{"formula": "InN", "case": "(11-20) film, about 7 Å thick, with Ga for the outermost In", "xc": "GGA-PBEsol", "electron affinity [eV]": 4.83}
{"formula": "ClHLi2", "sg": "R-3m", "case": "(11-20) surface plane, 11.6 Å thin film", "xc": "HSE06@PBE", "theoretical smallest direct gap [eV]": 4.764}
{"formula": "SeTi", "sg": "Pnma", "xc": "GGA-PBEsol", "lattice constant a [Å]": 6.397, "lattice constant b [Å]": 3.410, "lattice constant c [Å]": 6.174, "density [g/cm³]": 6.256, "mean distance to the nearest neighbour [Å]": 2.511, "shortest distance between two atoms [Å]": 2.511, "measured": "a = 6.462, b = 3.494, c = 6.222 Å (X-ray diffraction, on the paper's own axes)"}
{"formula": "Zn3SSeTe", "sg": "P3m1", "case": "(11-20) surface, 8.2 Å film", "xc": "GGA-PBEsol", "remark": "doubtful: it includes the strain energy of another functional's geometry", "surface energy [J/m²]": 0.31}